First-principles data

1. WV3CN2 (Imm2), -2.4% biaxial strain parallel to (010): r2SCAN theoretical band gap 0.0 eV
2. SnMnS3 (P21/m): mBEEF theoretical band gap 0.0 eV
3. Al3Co2Fe (I4/mmm): HSE06 theoretical band gap 0.0 eV
4. Sc4Sb3Se (Cmmm): AM05 theoretical band gap 0.0 eV
5. NiPtTe10 (C2/m): HSE06 theoretical band gap 0.0 eV
6. LaFeO3 (Imma): HSE12 theoretical band gap 4.5 eV
7. C24H18N6 (P-1), P = 0.5 GPa: HSEsol theoretical band gap 0.5 eV
8. Hg2Mg5Se7 (R3m), at the lattice parameters of Cd5Hg2Se7: HSE06 theoretical band gap 1.3 eV
9. C8H5ClAs4 (P-1): HSE06+D3(BJ) theoretical band gap 2.1 eV
10. Al2PAs (Pmn21), -1.2% strain applied along the [010] axis: vdW-DF-cx theoretical band gap 1.6 eV
11. Be5Hg3S7Se (P3m1), +1.6% biaxial strain parallel to (10-10): HSE06 theoretical band gap 1.1 eV
12. Mo6W5Nb (Immm): HSE06 theoretical band gap 0.0 eV
13. Al3Cu2 (P-3m1), +1.6% strain applied along the [1-100] axis: HSE06 theoretical band gap 0.0 eV
14. Ru2SrO6 (P-31m): vdW-DF3-opt1 theoretical band gap 0.0 eV; vs lab value: band gap 0.4 eV (single crystal, 10 K, Ru L3 RIXS)
15. FeSbO4 (I41md): HSE06 theoretical band gap 2.9 eV
16. Sr2NiPd (P63/mmc): r²SCAN+rVV10 theoretical band gap 0.0 eV
17. InAgS2 (P3m1), at the lattice parameters of AgInSe2: LDA theoretical band gap 0.0 eV; vs lab value: unstrained InAgS2 (chalcopyrite, I-42d): band gap 1.9 eV (direct, at unspecified low temperature, electroreflectance)
18. Ni3CoSiGe (P3m1), P = 6 GPa: WC theoretical band gap 0.0 eV
19. chalcopyrite AlCuTe2, -0.75% strain applied along the [001] axis: PBEsol theoretical band gap 1.1 eV; vs lab value: unstrained AlCuTe2 (I-42d): band gap 2.06 eV (approximate)
20. Na2H11PO8 (Pmn21), -1.5% strain applied along the [100] axis: HSE06+D3(BJ) theoretical band gap 7.3 eV
21. DyIBr (P21/m): rVV10 theoretical band gap 0.0 eV
22. ZrHfSe2Te2 (P2/m), -1.5% uniaxial strain along [100]: r²SCAN+rVV10+SOC theoretical band gap 0.0 eV
23. NiPt (R-3m), AFM, alternating (10-11) planes: BEEF-vdW theoretical band gap 0.0 eV; vs lab value: Pt0.5Ni0.5 (alloy, disordered fcc, Fm-3m): band gap 0 eV (a metal, no gap)
24. PtN2O2 (R-3m), -1.2% uniaxial strain along [1-100]: rev-vdW-DF2 theoretical band gap 1.6 eV
25. InAl3BN5 (R3m): HSEsol theoretical band gap 2.3 eV
26. Al5CuRh4 (P4/mmm), +1.2% biaxial strain parallel to (001): WC theoretical band gap 0.0 eV
27. chalcopyrite MgGeAs2, P = 1 GPa: DD-PBE0 theoretical band gap 1.3 eV
28. Pt7Y (Fm-3m), at the lattice parameters of ScPt7: MVS theoretical band gap 0.0 eV
29. BaLaSe2F (P4/nmm): PBEsol (remark: doubtful: the gap is so narrow that the bands may be crossed or inverted) theoretical band gap 0.1 eV
30. AuCu3Rh2La4 (Cm): vdW-DF-C09 theoretical band gap 0.0 eV
31. Al3Ga5NSb7 (Pmm2): LDA theoretical band gap 0.0 eV
32. Cr3Nb2N5 (P-6m2): PBEsol theoretical band gap 0.0 eV